Computed values

Compound; Space group; Case; observed; Theory; Remark; Result
ζ-Ta4C3; R-3m; -; -; r2SCAN; -; phonon-limited resistivity at 300 K along the best direction in r2SCAN 19.30 μΩ cm
Sr-åkermanite (Sr2MgSi2O7); P-421m, No. 113; -; static permittivity 8.3 (polycrystal, microwave measurement); r2SCAN; -; static permittivity 8
maricite-type AgMnVO4; -; -; -; Boltzmann equation in r2SCAN+U; -; mean width of the phonons, as a share of their frequency, at 300 K by the Boltzmann equation in r2SCAN+U 12.77 %
K3ScV2O8; P-3m1; -; -; PBEsol, of the electrons alone, at long wavelengths; -; "refractive index 1.901; birefringence 0.040"
tetragonal ordered CuIn0.5Al0.5S2; I-4, No. 82; -; -; r2SCAN; -; "density 4.18 g/cm³; energy above competing phases 5 meV/atom; cohesive energy 4.00 eV/atom"
VPt3; Pm-3m; (110) surface; -; r2SCAN; -; work function 4.8 eV
La4Ge3; I-43d; -; -; HSE06; -; volume 30 Å³/atom
orthorhombic Ca2TiO4; Pbca, No. 61; -; -; HSE06; without LO-TO splitting; top optical phonon 824 cm-1
rhombohedral Tl3AsSe3; R3m, No. 160; -; band gap 1.3 eV; G0W0 with spin-orbit coupling; -; calculated band gap 1.3 eV
Nb2O3; C2/c; -; -; HSE06; -; "density 6.97 g/cm³; energy above competing phases 65 meV/atom"
orthorhombic MoCr3; Cmcm, No. 63; -; -; r2SCAN; -; "density 7.76 g/cm³; energy above competing phases 105 meV/atom; cohesive energy 3.92 eV/atom; states at Fermi level 0.22 per eV per atom"
tetragonal NaLaW2O8; I-4, No. 82; -; -; HSE06; -; net moment 0.0 μB/atom
G-phase Mg6Ni16Ge7(100) slab; -; non-spin-polarized; -; r2SCAN; -; surface energy 1.8 J/m2
Zr8C3O2; C2/m; (100) surface; -; r2SCAN; -; work function 4.1 eV
hexagonal NbMnSi; P-62m, No. 189; -; -; r2SCAN; -; net moment 0.0 μB/atom
monoclinic Y5ZrN4; C2/m, No. 12; -; -; r2SCAN; -; calculated band gap 0.0 eV
B1 LaSe; -; -; -; r2SCAN, harmonic; -; "top of the phonon spectrum by r2SCAN 180 cm⁻¹; lowest phonon among the waves that double the cell (negative if imaginary) by r2SCAN 67 cm⁻¹; ratio of the lowest phonon gap's upper edge to its lower by r2SCAN (1 if there is no gap) 1.467"
orthorhombic La3Ni2In7; Cmmm, No. 65; -; -; r2SCAN; -; volume 25 Å³/atom
rhombohedral ordered Ba0.5Sr0.5O; R-3m, No. 166; -; -; an optimally tuned hybrid with spin-orbit coupling; -; calculated band gap 4.8 eV
monoclinic ordered HgGeAs0.5P1.5; C2, No. 5; -; -; r2SCAN; -; bulk modulus 71 GPa
monoclinic AgGaSeS; Cc, No. 9; -; -; derived from AMSET without the carriers' screening of phonons (r2SCAN's bands fitted to HSE06's, with spin-orbit coupling), and from the phonons' Boltzmann equation (r2SCAN); -; peak figure of merit with electrons at 300 K for the calculated lattice 0.115
tetragonal ZnInAlTe4; I-4, No. 82; -; -; r2SCAN; -; energy of formation -0.5 eV/atom
tetragonal CuZn2GaTe4; I-42m, No. 121; -; -; r2SCAN+rVV10; -; "lattice thermal conductivity in its best direction at 300 K by the Boltzmann equation in r2SCAN 13.11 W/(m K); rise in the lattice thermal conductivity in r2SCAN with dispersion forces at 300 K with one isotope of each element 2.6 %"
monoclinic GeSeS; P21/c, No. 14; -; -; HSE06; -; calculated band gap 2.9 eV
cubic Al5Se8; F-43m, No. 216; -; -; r2SCAN; -; bulk modulus 58 GPa
A15 Nb3Ge; -; -; -; r2SCAN; -; energy of formation -0.3 eV/atom
Ba2Sc2O5; Ima2; -; -; HSE06; -; calculated band gap 4.3 eV
monoclinic SrRhCd(102) slab; P21/c, No. 14; -; -; r2SCAN; -; work function 3.2 eV
tetragonal CuAg7; P4/mmm, No. 123; -; -; r2SCAN, from the optical spectrum; -; plasma energy of the free electrons 8.98 eV
tetragonal La4Cu2F; I4/mmm, No. 139; -; -; r2SCAN; -; "shear modulus 19 GPa; Young's modulus 50 GPa"
monoclinic LiLa3Ti4O12; Cm, No. 8; -; -; r2SCAN+rVV10; -; energy of formation -3.5 eV/atom
tetragonal Fe4Ni5(301) slab; I4/mmm, No. 139; -; -; r2SCAN; -; work function 4.9 eV